DFT results

Nb$_{4}$Rh$_{4}$SbSn$_{3}$ (P-43m), +1% biaxial strain parallel to (111) | DFT (PBEsol) | volume: 19.4 Å³ per atom
PdSiTe (F-43m) | hybrid DFT (HSE06) | volume: 21.0 Å³ per atom
Si$_{6}$TaTiZr (P2) | BLYP | volume: 16.0 Å³ per atom
Si$_{7}$Sn (Cm), +1.6% biaxial strain parallel to (001) | DFT (r2SCAN) | volume: 22.2 Å³ per atom
MgHg3O4 (P-43m) | DFT (r2SCAN) | volume: 16.0 Å³ per atom
CuAs (P-3m1) | rMS-RPBEl | volume: 17.6 Å³ per atom
BiO$_{6}$Sr$_{2}$Ta (R-3) | r2SCAN+D3(BJ)-ATM | volume: 14.7 Å³ per atom
RbRhSe$_{2}$ (R-3m) | DFT (PBEsol) | volume: 23.4 Å³ per atom
PtSe$_{8}$Ti$_{3}$ (P-3m1) | rVV10 | volume: 22.6 Å³ per atom
AgI$_{6}$Na$_{2}$Y (R3) | WC | volume: 38.0 Å³ per atom
BiBrCaMg (R-3m) | HSE06+D3 | volume: 31.0 Å³ per atom
Ti6O (P-31m), +2% uniaxial strain along [11-20] | HISS | volume: 15.1 Å³ per atom; vs observed: unstrained Ti6O (P-31m): volume 15.43 Å³/atom (diffraction)
BrCuK$_{2}$ (Cmcm) | DFT (LDA) | volume: 31.8 Å³ per atom
SnO2 (Fddd) | DFT (r2SCAN) | volume: 13.7 Å³ per atom; vs observed: SnO2 (P42/mnm): volume 11.92 Å³/atom (diffraction)
orthorhombic GePt | DFT (r2SCAN) | volume: 16.4 Å³ per atom; vs observed: volume 16.08 Å³/atom (diffraction)
PbSe$_{2}$Te$_{2}$Zn$_{3}$ (Amm2) | DFT (LDA) | volume: 26.5 Å³ per atom